Calculated properties

Crystal & Symmetry & Method & Remark & Result & measured \\
\hline
LiPO$_3$ & Cc & G0W0 with the Bethe-Salpeter equation (from r2SCAN) & - & calculated G0W0+BSE optical gap 8.24 eV; lowest zero-momentum exciton energy E$_X$ (G0W0/BSE) 8.24 eV; calculated exciton binding energy included in the optical gap 1.57 eV & - \\
K2Li14Zr3O14 & Immm & G0W0 with the Bethe-Salpeter equation (from r2SCAN) & - & calculated G0W0+BSE optical gap 6.21 eV; lowest zero-momentum exciton energy E$_X$ (G0W0/BSE) 6.22 eV; calculated exciton binding energy included in the optical gap 0.99 eV & - \\
Lu$_2$Hf$_4$O$_{11}$ & Cm & G0W0 with the Bethe-Salpeter equation (from r2SCAN) & estimated for the indirect exciton, with the direct one at 6.17 eV & calculated G0W0+BSE optical gap 5.94 eV & - \\
Rb$_3$CdInCl$_6$ & R$\bar{3}$c & G0W0 with the Bethe-Salpeter equation (from r2SCAN) & - & calculated G0W0+BSE optical gap 4.64 eV; lowest zero-momentum exciton energy E$_X$ (G0W0/BSE) 4.71 eV; calculated exciton binding energy included in the optical gap 1.13 eV & - \\
RbH$_2$SBr & Pmma & G0W0 with the Bethe-Salpeter equation (from r2SCAN) & - & calculated G0W0+BSE optical gap 5.88 eV; lowest zero-momentum exciton energy E$_X$ (G0W0/BSE) 5.88 eV; calculated exciton binding energy included in the optical gap 1.14 eV & - \\
Sr2PO3F3 & Cc & G0W0 with the Bethe-Salpeter equation (from r2SCAN) & estimated for the indirect exciton, with the direct one at 7.87 eV & calculated G0W0+BSE optical gap 7.60 eV & - \\
BaBeSiO$_4$ & P6$_3$ & G0W0 with the Bethe-Salpeter equation (from r2SCAN) & estimated for the indirect exciton, with the direct one at 6.90 eV & calculated G0W0+BSE optical gap 6.77 eV & - \\
K2CaSnO4 & C2/m & G0W0 with the Bethe-Salpeter equation (from r2SCAN) & - & calculated G0W0+BSE optical gap 4.18 eV; lowest zero-momentum exciton energy E$_X$ (G0W0/BSE) 4.18 eV; calculated exciton binding energy included in the optical gap 0.51 eV & - \\
NbICl$_3$ & Imm2 & G0W0 with the Wannier-Mott model (from r2SCAN) & with the Wannier-Mott model standing in for that equation & calculated G0W0+BSE optical gap 1.00 eV & - \\
BeSO$_4$ & P3$_1$21 & G0W0 with the Bethe-Salpeter equation (from r2SCAN) & estimated for the indirect exciton, with the direct one at 9.58 eV & calculated G0W0+BSE optical gap 9.39 eV & - \\
rhombohedral LaAlO$_3$ & R$\bar{3}$c & G0W0 with the Bethe-Salpeter equation (from r2SCAN) & estimated for the indirect exciton, with the direct one at 5.81 eV & calculated G0W0+BSE optical gap 5.70 eV & band gap 5.6 eV (single crystal, optical measurement) \\
LaNb2VO6 & Amm2 & G0W0 with the Wannier-Mott model (from r2SCAN) & estimated for the indirect exciton, with the direct one at 1.63 eV, and with the binding by the Wannier-Mott model & calculated G0W0+BSE optical gap 1.48 eV & - \\
Ga$_5$Al(BO$_3$)$_6$ & P$\bar{3}$ & G0W0 with the Bethe-Salpeter equation (from r2SCAN) & - & calculated G0W0+BSE optical gap 6.93 eV; calculated exciton binding energy included in the optical gap 0.55 eV & - \\
Li$_6$ZrWO$_8$ & P2 & G0W0 with the Bethe-Salpeter equation (from r2SCAN) & - & calculated G0W0+BSE optical gap 4.52 eV; calculated exciton binding energy included in the optical gap 1.23 eV & - \\
Y$_3$Cu$_3$Sb$_4$ & I$\bar{4}$3d & G0W0 with the Wannier-Mott model (from r2SCAN) & with the Wannier-Mott model standing in for that equation & calculated G0W0+BSE optical gap 0.73 eV & - \\
Ba$_3$Si$_4$B$_4$O$_{17}$ & P1 & G0W0 with the Bethe-Salpeter equation (from r2SCAN) & - & calculated G0W0+BSE optical gap 7.83 eV; lowest zero-momentum exciton energy E$_X$ (G0W0/BSE) 7.88 eV; calculated exciton binding energy included in the optical gap 0.76 eV & - \\